Simulation summary

DFT-LDA gives Nb4NiInC2 (P-6m2) an electronic DOS in a window of about ±0.4 eV centered on the Fermi energy of 0.514 states/eV per atom. HSE06 hybrid DFT predicts that the (110) surface of Cs2ZrCl6 (Fm-3m) (14.6 Å film) has a surface formation energy of 0.1 J/m². r2SCAN meta-GGA predicts that a neutral H interstitial in K2RuBr6 (potassium ruthenium bromide) (C2/m, #12) (simulation box of 36 atoms) has a maximum change in position of a host atom of 0.438 Å. DD-RSH-CAM+SOC predicts that Sn substituting for Si (site 1 of 2) in Ge3Si2 (I-4m2, #119) (1-in-20 replacement) has a calculated max. energy gap near EF of 0.778 eV and a calculated HOMO-LUMO energy gap ΔEHL of 0.778 eV. Experiment gives Si0.4Ge0.6 (alloy, amorphous) an optical gap of 1.53 eV (film, hydrogenated (about 10 at.% H), E04 gap (absorption 10^4 cm-1), photothermal deflection spectroscopy). r2SCAN meta-GGA gives Pd substituting for Ir in Sc3Ir3Ge2Si (P31m, #157) (1-in-9 replacement) an a-axis lattice constant of 6.640 Å, a cell length c of 3.804 Å, an avg. dopant–NN distance (12 neighbors) of 2.841 Å and a change in average atomic volume of 0.471 %. MN15-L predicts that a neutral H interstitial in tellurium trioxide (P6322, #182) (simulation box of 48 atoms) has a calculated max. energy gap near EF of 1.304 eV and a calculated HOMO-LUMO energy gap ΔEHL of 0.000 eV. Measurements on undoped TeO3 (VF3-type rhombohedral (phase I, beta-TeO3), R-3c) find a band gap of 3.25 eV (powder). vdW-DF-cx gives the Ca-Ni-Sn compound Ca2NiSn2 (C2/m, #12) an electronic DOS in a window of about ±0.4 eV centered on the Fermi energy of 0.545 states/eV per atom. r2SCAN+rVV10 predicts that PtSiS3 (C2/m) has a threshold energy for strong absorption (10 per micrometer) of 2.610 eV, a R(589 nm) of 26.68 %, a refractive index n (λ = 589 nm) of 3.136, a 589 nm extinction coefficient of 0.013, a refractive index n (λ = 193 nm) of 2.598 and a 193 nm extinction coefficient of 1.765. DFT (PBEsol) gives Li3Ta3O8N (P-1, #2) (near pair) an energy change ΔE on forming the pair from isolated defects of -2.515 eV. DFT (PBEsol) gives the (001) facet of Hf5C4N (I4/m, #87) (4.6 Å thick film) a surface formation energy of 2.1 J/m². r2SCAN meta-GGA predicts that Ni substituting for Zr in zirconium diboride (P-3m1, #164) (1-in-18 replacement) has an electronic DOS in a window of about ±0.4 eV centered on the Fermi energy of 0.155 states/eV per atom. r2SCAN+rVV10 predicts that a neutral S vacancy defect (site 3 of 3) in Mo2S3Se (P-6m2, #187) (simulation box of 36 atoms) has an average displacement of first-nearest-neighbor atoms away from the defect site of -0.003 Å and a maximum change in position of a host atom of 0.095 Å. SOGGA gives a neutral Pd-on-Co antisite in La2CoPdC (P4/mmm) (30-atom cell) an electronic DOS in a window of about ±0.4 eV centered on the Fermi energy of 0.540 states/eV per atom. HSE06+D3(BJ) predicts that Nb2Sn3S10 (C2/m) has a calculated E_gap of 0.5 eV. PET-OMAD-S (machine-learned potential) gives Sc2InN (scandium indium nitride) (Cmcm, #63) a VRH shear modulus G of 66.23 GPa, an aggregate Young's modulus Y (VRH) of 162.9 GPa, a Poisson's ratio (Voigt–Reuss–Hill average) of 0.230, a polycrystalline longitudinal sound velocity of 5.837 km/s, a transverse acoustic velocity vT in polycrystalline form of 3.457 km/s and a Debye temperature (elastic) of 448.8 K. r2SCAN meta-GGA gives the (100) facet of Sr-Au-Al compound SrAu2Al2 (P4/nmm, #129) (8.9 Å thick film) an average nearest-neighbor distance of 2.714 Å, a separation of the film's two opposite outermost atomic planes of 7.146 Å and a shortest interatomic distance of 2.547 Å. DFT (PBEsol) predicts that BaScAuTe3 (barium scandium gold telluride) (P21/m, #11) has an incompressibility of 37 GPa. r2SCAN meta-GGA predicts that Hf substituting for Nb in Nb4N5 (niobium nitride) (I4/m, #87) (doped with 6.25% hafnium) has an a-axis lattice constant of 6.906 Å, a cell length c of 4.278 Å, an avg. dopant–NN distance (6 neighbors) of 2.173 Å and a change in average atomic volume of 0.737 %. BEEF-vdW predicts that the (010) facet of Ta-Nb-Ru compound Ta2Nb3Ru (Cmmm, #65) (6.8 Å thick film) (remark: doubtful: it includes the strain energy of another functional's geometry) has a surface formation energy of 2.5 J/m². PET-OMAD-S (machine-learned potential) gives Ba2LaRu6Sb6 (barium lanthanum ruthenium antimonide) (Fmmm, #69) a transverse acoustic velocity vT in polycrystalline form of 2.191 km/s and a Debye temperature (elastic) of 257.6 K. HSE06 hybrid DFT predicts that H substituting for O (3-fold site) in IGZO (Cmcm, #63) (doped with 12.5% hydrogen) has a calculated max. energy gap near EF of 2.965 eV and a calculated HOMO-LUMO energy gap ΔEHL of 0.000 eV. Experiment gives undoped InGaZnO4 (phase not stated) a band gap of 3.4 eV. r2SCAN+rVV10 gives a neutral Al vacancy defect in Mn-Co-Al compound MnCo2Al (P4/mmm, #123) (32-atom supercell, elemental reference states) (remark: doubtful: it includes the strain energy of another functional's geometry) an E_form of 4.2 eV. PBEsol+DMFT gives Fe3AlSi2 (iron aluminum silicide) (P4/mmm, #123) a maximum long-time d-shell magnetic moment in the paramagnetic phase of 0.153 μ_B, a largest equal-time local magnetic moment of any d shell of 1.575 μ_B and a mass enhancement m*/m of 1.294. HSE06 hybrid DFT predicts that the (11-20) facet of RbZnP (rubidium zinc phosphide) (P-6m2, #187) (10.1 Å thick film) has a calculated E_gap of 1.8 eV. HISS gives manganese(II) selenide (P63/mmc, #194) (remark: not the ground state) a net magnetic moment μ of 2.5 μ_B/atom. r2SCAN+SOC predicts that a neutral W antisite on the Ta site in TaNb3W2C3 (tantalum niobium tungsten carbide) (P3m1, #156) (simulation box of 36 atoms) has an electronic DOS in a window of about ±0.4 eV centered on the Fermi energy of 0.368 states/eV per atom. HSE12 gives the (11-20) facet of Ba-Sr-Zn-Al compound BaSrZnAl (R3m, #160) (6.7 Å thick film) a calculated E_gap of 0.0 eV. DFT (PBEsol) predicts that the (0001) facet of Ta-W-Mo compound TaW2Mo2 (R-3m, #166) (13.7 Å thick film) has an electronic DOS in a window of about ±0.2 eV centered on the Fermi energy of 0.758 states/eV per atom. optB88-vdW gives Sc4In2AlN7 (scandium indium aluminum nitride) (Imm2, #44) a calculated max. energy gap near EF of 1.275 eV and a calculated HOMO-LUMO energy gap ΔEHL of 1.275 eV. HSE06 hybrid DFT gives the (11-20) facet of Rh-Co-Pt compound RhCoPt2 (R-3m, #166) (8.1 Å thick film) a calculated E_gap of 0.0 eV. WC predicts that P substituting for O (site 7 of 8) in LaCuW2O8 (lanthanum copper tungsten oxide) (P-1, #2) (1-in-16 replacement) has a total spin magnetic moment of the cell of 1 μ_B and a largest on-site spin moment of 0.331 μ_B. HSEsol predicts that the (10-10) surface of RuCo3 (P-3m1) (4.4 Å film) has an electronic DOS in a window of about ±0.2 eV centered on the Fermi energy of 0.389 states/eV per atom, a spin polarization near the Fermi level of -23.57 % and a largest on-site spin moment of 2.189 μ_B.